ordered Al0.5In0.5N (space group P-4m2, No. 115) (uniaxial strain ε = +3% along [100]) was studied in DFT-PBEsol (remark: doubtful), where its low-frequency dielectric constant equals 11.2. Within DFT (r2SCAN), CdAg5 (space group P4/mmm) is found to have a calculated band-gap energy of 0.00 eV. Within DFT (LDA), ordered In0.25Al0.75Sb0.25As0.75 (space group Pm, No. 6) is found to have a conduction-band effective mass of 0.07 m0. CaAu2P (space group Cm, No. 8) was studied in PET-OMat-S (machine-learned potential), where its average volume per atom equals 22.2 Å^3/atom. Within vdW-DF-C09, W2OF8 (space group C2/m, No. 12) is found to have an average volume per atom of 14.9 Å^3/atom. Within DFT (LDA), MgBePb2As4 (space group I-4, No. 82) is found to have a formation energy per atom of -0.06 eV atom⁻¹. Within HISS, SnSi6C (space group Pm, No. 6) (remark: doubtful: the cell isn't fully relaxed) is found to have an average volume per atom of 18.3 Å^3/atom. Hf3S4Te2 (space group C2/m, No. 12) (under biaxial strain of +1% in the (100) plane) was studied in r²SCAN+D3(BJ), where its lowest q = 0 optical phonon frequency ν_opt (minus sign if imaginary) equals 43.16 cm^-1. PbS (space group P4/nmm, No. 129) was studied in evGW0@r²SCAN, where its calculated band-gap energy equals 1.07 eV. In experiments on PbS (cubic, Fm-3m), the band gap is 0.41 eV (298 K). Within PBEsol+D3(BJ), Mg2In2O5 (space group R3m, No. 160) (uniaxial strain ε = +3% along [0001]) is found to have an E_strain of 5.722 meV per atom and a longitudinal stress in uniaxial tension (+) or compression (−) of 4.714 GPa. Within DFT (r2SCAN), LaPd4Al3 (space group R-3m, No. 166) (remark: without LO-TO splitting) is found to have a highest-frequency Γ mode without LO–TO splitting of 329 cm^-1. MoRu2Cu (space group I4/mmm) was studied in DFT (LDA), where its average volume per atom equals 13.2 Å^3/atom. RuGe2Al6 (space group P-62m, No. 189) was studied in DFT-PBEsol (remark: without LO-TO splitting), where its highest-frequency Γ mode without LO–TO splitting equals 322 cm^-1. MgZrO3 (space group R-3c, No. 167) was studied in DFT-PBEsol, where its formation energy per atom equals -3.07 eV atom⁻¹. NaLuO2 (space group P6_3/mmc, No. 194) was studied in r²SCAN+D3(BJ)-ATM, where its formation energy per atom equals -3.08 eV atom⁻¹. NaCaAsO4 (space group I-4, No. 82) was studied in DFT (LDA), where its hole effective mass (harmonic mean over directions) equals 8.063 m0. Within mBEEF, MgYCo4 (space group F-43m, No. 216) is found to have a mean density of states in a window of roughly ±0.2 eV centred on E_F of 1.024 states/eV per atom, a spin polarization near E_F of -75.01 % and a maximum site-projected spin moment of 1.473 μ_B. When it is measured, the ordered moment is 1 μB (for Co, spontaneous magnetization per Co atom). Within SCAN, CaMg3Bi2N6 (space group P1, No. 1) is found to have a calculated band-gap energy of 0.87 eV. ordered Ba0.5Sr0.5ZnIn (space group P-3m1, No. 164) was studied in PET-OMat-S (machine-learned potential), where its average volume per atom equals 29.6 Å^3/atom. Sr4GeS5 (space group I4, No. 79) (external pressure of 1 GPa) was studied in DFT-PBEsol, where its average volume per atom equals 25.1 Å^3/atom. Cr4Al (space group C2/m, No. 12) was studied in MACE-MPA-0 (machine-learned potential), where its average volume per atom equals 12.2 Å^3/atom. Within DFT-PBEsol, idealized high-cristobalite GaPO4 is found to have an average volume per atom of 18.8 Å^3/atom. Experiment gives GaPO4 (P3121) a volume of 12.60 Å³/atom (173 K, diffraction). MoP2 (space group Cmc2_1, No. 36) (under biaxial strain of -2% in the (100) plane) was studied in hybrid DFT (HSE06), where its average volume per atom equals 14.0 Å^3/atom. Within DFT-PBEsol, CaZn2Al2 (space group I4/mmm) is found to have a phonon-limited in-plane resistivity ρ_ab at 300 K of 7.701 μΩ·cm, a phonon contribution to the c-axis resistivity at 300 K of 9.827 μΩ·cm, an EPC constant λ of 0.304 and an electron mean free path at 300 K of 14.53 nm. Within DFT (r2SCAN), NaAgHgGeSSe3 (space group P1, No. 1) (under biaxial strain of +2% in the (010) plane) is found to have a lowest q = 0 optical phonon frequency ν_opt (minus sign if imaginary) of 24.43 cm^-1. NbMoSe3Te (space group P3m1) (-2% biaxial strain in the (0001) plane) was studied in HSE06+D3(BJ), where its mean density of states in a window of roughly ±0.2 eV centred on E_F equals 0.369 states/eV per atom, its E_strain equals 12.12 meV per atom and its average in-plane stress (tensile positive) equals -4.643 GPa. Within DFT (r2SCAN), In7PAs6 (space group R3m, No. 160) (uniaxial strain ε = -1% along [11-20]) is found to have a calculated band-gap energy of 0.15 eV. YAlN2 (space group P3m1, No. 156) (uniaxial strain ε = +3% along [1-100]) was studied in DFT-PBEsol, where its E_strain equals 4.851 meV per atom and its longitudinal stress in uniaxial tension (+) or compression (−) equals 3.666 GPa. BeCdGe2Bi4 (space group I-4, No. 82) was studied in hybrid DFT (HSE06), where its formation energy per atom equals 0.19 eV atom⁻¹. zinc-blende GaN (+3% [111] uniaxial strain, lateral dimensions fixed) was studied in hybrid DFT (HSE06), where its calculated band-gap energy equals 2.70 eV. In experiments on unstrained GaN (cubic, F-43m), the band gap is 3.3 eV. K2TeBr4I2 (space group I4/m, No. 87) was studied in SCAN, where its average volume per atom equals 36.6 Å^3/atom. HfCo3 (space group Pm-3m, No. 221) (lattice fixed to that of HfIr3) was studied in hybrid DFT (HSE06) (remark: doubtful; without LO-TO splitting), where its highest-frequency Γ mode without LO–TO splitting equals 206 cm^-1.